r²SCAN gives LiTa3O8 (space group C2/c) a calculated spin-orbit-corrected direct band-gap energy of 3.99 eV.
r²SCAN+rVV10 predicts that LaAg2TlCl6 (space group No. 146) has a calculated spin-orbit-corrected direct band-gap energy of 2.96 eV.
r²SCAN predicts that PbCaTeO6 (space group No. 149) has a calculated spin-orbit-corrected direct band-gap energy of 2.52 eV.
r²SCAN+rVV10 gives KTl2InBr4 (space group P2/m) a calculated spin-orbit-corrected direct band-gap energy of 1.76 eV.
r²SCAN+rVV10 predicts that CsScTeSe (space group R3m) has a calculated spin-orbit-corrected direct band-gap energy of 1.40 eV.
r²SCAN+rVV10 gives PbSnBr4 (space group C2/m) a calculated spin-orbit-corrected direct band-gap energy of 2.08 eV.
r²SCAN predicts that Pb2Hg2Rb3Cs (space group No. 6) has a calculated spin-orbit-corrected direct band-gap energy of 0.50 eV.
r²SCAN+rVV10 gives InTe (space group No. 160) a calculated spin-orbit-corrected direct band-gap energy of 0.67 eV. Measurements on InTe (I4/mcm) find a band gap of 0.22 eV (polycrystal, optical absorption).
r²SCAN predicts that Zn4TeSe2S (space group I-42m) has a calculated spin-orbit-corrected direct band-gap energy of 1.76 eV.
r²SCAN gives TlNbB2O6 (space group Pna21) a calculated spin-orbit-corrected direct band-gap energy of 3.93 eV.
r²SCAN+rVV10 gives SnPb4S5 (space group No. 139) a calculated spin-orbit-corrected direct band-gap energy of 0.17 eV.
r²SCAN gives Ag2Tl2TeS4 (space group No. 12) a calculated spin-orbit-corrected direct band-gap energy of 0.37 eV.
r²SCAN+rVV10 predicts that NaPb2LaS4 (space group I4/mmm) has a calculated spin-orbit-corrected direct band-gap energy of 0.42 eV.
r²SCAN+rVV10 predicts that AgTeSeBr (space group No. 14) has a calculated spin-orbit-corrected direct band-gap energy of 1.32 eV.
r²SCAN+rVV10 gives ScCa2TlBr8 (space group No. 10) a calculated spin-orbit-corrected direct band-gap energy of 2.27 eV.
r²SCAN gives GaLa2SbO7 (space group No. 74) a calculated spin-orbit-corrected direct band-gap energy of 2.96 eV.